Simulation summary

1. solute Tl in host Cu (T = 230 °C, +0.9 GPa applied): our DFT code (LDA) (remark: positive pressure is hydrostatic tension) solute–vacancy binding energy 0.471 eV, relaxation volume of the solute 11.8 Å³, E_a for solute diffusion 1.69 eV, solute diffusion coefficient as log₁₀ D (D in cm²/s) -19.00
2. orthorhombic CdPtBa [#62]: PBE net magnetization 0.0 μ_B/atom
3. cubic PbK2Cl6 [#225]: HSE06 computed smallest valence-to-conduction band separation at the same k-point 2.22 eV
4. ZnTe (dopant: Cu, doping density: 10^20.7/cm³, growth: 1000 °C at anion share 0.9): VASP (PBEsol) decimal logarithm of the hole number density per cubic centimetre 20.63, base-10 logarithm of the compensating charge per cubic centimeter 18.62, base-10 logarithm of the equilibrium solubility in cm⁻³ 20.65, supersaturation in energy terms 0.0214 eV
5. (001)-oriented orthorhombic ZnPt2Ba2 surface [#71]: PBE E_surf 0.4 J/m^2
6. AlN (dopant: Mg, doping density: 10^16/cm³, growth: 1400 °C at anion share 0.77): VASP (PBEsol with hybrid band edges) acceptor ionisation energy 1.22 eV
7. tetragonal PdIr2Rh2 [#139]: r2SCAN formation energy from the elements 0.0 eV/atom
8. hexagonal PdAcP [#194]: r2SCAN ρ 8.84 g/cc, signed distance to the hull of all other phases (positive above) -57 meV atom⁻¹, cohesive energy 5.06 eV/atom, density of states at the Fermi level 0.12 per eV per atom
9. (110)-oriented monoclinic Cd2P3Cl surface [#15]: the study of adsorption in HSE06 (starting from r²SCAN+rVV10's structures) CO adsorption energy (HSE06) -0.32 eV
10. ZnSc2Al2O7 [R3m]: r2SCAN volume 11 Å³ per atom
11. (011)-oriented MnP-type RhSb surface: learned potential, on a structure that it relaxed and DFT didn't E_ads(H) from an ML potential on its own relaxed geometry without DFT relaxation -0.02 eV, E_ads(O) from an ML potential on its own relaxed geometry without DFT relaxation 1.68 eV, ΔΔE_ads(H − O) with both relaxation and energies from a machine-learning interatomic potential and no DFT relaxation -1.70 eV
12. (001)-oriented tetragonal Pt2SrSi2 surface [#129]: r2SCAN E_surf 1.1 J/m^2
13. orthorhombic PdLaSi2 [#63]: PBE net magnetization 0.0 μ_B/atom
14. X2-Sc2SiO5: r2SCAN net magnetization 0.0 μ_B/atom
15. orthorhombic BiSCl [#62]: r²SCAN+rVV10 formation energy from the elements -0.8 eV/atom; vs measured: formation enthalpy -208 kJ/mol (give or take 0.023, at 298 K, from decomposition pressures)
16. BP doped to 10^19.43 cm⁻³ with beryllium, grown at 900 °C in 10^−3 bar of hydrogen with the anion chemical potential a fraction 0 of the way from the anion-poor to the anion-rich limit, and subsequently annealed at 575 °C: VASP (PBEsol with hybrid band edges) decimal logarithm of the hole number density per cubic centimetre 19.29, acceptor ionisation energy 0.0792 eV, base-10 logarithm of the compensating charge per cubic centimeter 18.4, supersaturation in energy terms 0.460 eV
17. KTlF4 [P4/mmm]: r2SCAN net magnetization 0.0 μ_B/atom
18. hexagonal SnPtAc [#194]: r²SCAN+rVV10 volume 27 Å³ per atom
19. ThAl2 [P6/mmm], (10-12) surface: r²SCAN+rVV10 E_surf 1.7 J/m^2
20. rock-salt LuSe [#225]: PBE ρ 9.41 g/cc, signed distance to the hull of all other phases (positive above) -14 meV atom⁻¹, cohesive energy 4.92 eV/atom, density of states at the Fermi level 0.50 per eV per atom
21. trigonal CuYTe2 [#156]: HSE06 computed smallest valence-to-conduction band separation at the same k-point 2.10 eV
22. monoclinic VBiPbO5 [#12]: r²SCAN+rVV10 formation energy from the elements -2.0 eV/atom
23. NiCu2Zn3 [P4/mmm]: r2SCAN formation energy from the elements -0.1 eV/atom
24. AcNiAl [P-62m]: r2SCAN formation energy from the elements -0.4 eV/atom
25. cubic ThPd3Te4 [#223]: r²SCAN+rVV10 volume 26 Å³ per atom
26. (100)-oriented B2 RuSi surface: r²SCAN+rVV10 E_surf 2.2 J/m^2
27. tetragonal Zr3PbSi4O16 [#115]: r²SCAN+rVV10 formation energy from the elements -3.1 eV/atom
28. hexagonal Ru3LaB2 [#191]: r2SCAN formation energy from the elements -0.4 eV/atom
29. (10-10)-oriented hexagonal W3K2P3 surface [#187], another cut: PBE E_surf 0.4 J/m^2
30. (001)-oriented orthorhombic Pt2ZrSr surface [#59]: r²SCAN+rVV10 work function Φ 2.4 eV
31. TiPt2H [I-4m2]: r2SCAN (remark: the magnetic order is undecided) largest atomic magnetic moment 0.54 Bohr magnetons, volume magnetization μ_0M 0.15 T, absolute value of the spin polarization at E_F 22 %, lowest energy among non-FM spin configurations, referenced to FM 0.4 meV per magnetic atom
32. Ti3Rh2In3 [P-62m], (10-10) surface: r²SCAN+rVV10 E_surf 1.8 J/m^2